Simulation summary

When baddeleyite-type TaNO (+1.5% uniaxial strain along [100]) is calculated with PET-MAD-S 1.6 (machine-learned potential), the E_strained − E_unstrained is 2.556 meV/atom and the uniaxial stress (tension positive) is 5.135 GPa.

We ran MACE-MPA-0 (machine-learned potential) on BaSrPbSnO6 in P3m1 and found that its elastic stiffness c11 is 43.14 GPa, its elastic stiffness c12 is 4.71 GPa, its elastic stiffness c13 is -23.91 GPa, its elastic stiffness c33 is 175.5 GPa and its elastic stiffness c44 is -26.38 GPa.

We ran PET-OMat-S (machine-learned potential) on Pt6STe5 in Cm (+1.8% shear strain between [100] and [010]) and found that its E_strained − E_unstrained is 0.712 meV/atom and its shearing stress (τ) is 0.566 GPa.

We ran AM05 on B2 FeRh in Pm-3m and found that its volume is 13.0 Å3/atom. As measured, FeRh (Pm-3m) has a volume of 13.41 Å³/atom (diffraction).

When CoFe3 in P4/mmm is calculated with LAK, the calculated bandgap is 0.00 eV.

We ran rVV10 on Ge2V2Te5 in P-3m1 (P-3m1 order with 0% unlike pairs) and found that its magnetic moment is 0.56 Bohr magnetons per atom.

We ran MACE-MPA-0 (machine-learned potential) on SnGe in P6_3mc (+2.4% uniaxial strain along [0001]) and found that its volume is 29.0 Å3/atom.

When Cd4S2TeSe in P1 is calculated with LDA (remark: doubtful: it includes the strain energy of another functional's geometry), the enthalpy of formation is -0.52 eV/atom.

When Hf3MoN4 in Pmn2_1 (+0.8% uniaxial strain along [001]) is calculated with LDA, the electronic DOS in a window of about ±0.4 eV centered on the Fermi energy is 0.387 states/eV per atom, the E_strained − E_unstrained is 1.015 meV/atom and the uniaxial stress (tension positive) is 3.677 GPa.

When a sheet of VSe2 (+0.5% uniaxial strain along a shortest lattice vector) is calculated with GGA-PBEsol (remark: not the ground state; doubtful), the magnetic moment is 0.09 Bohr magnetons per atom.

When InGaSnO5 in P2/m (-4.5% biaxial strain in the (001) plane) is calculated with GGA-PBE, the E_strained − E_unstrained is 42.81 meV/atom and the mean in-plane normal stress in the tension-positive convention is -11.40 GPa.

We ran GGA-PBE on Ti7CrN8 in P-3m1 and found that its electronic DOS in a window of about ±0.4 eV centered on the Fermi energy is 0.461 states/eV per atom, its spin polarization P close to the Fermi level is -4.59 % and its largest on-site spin moment is 1.624 μB.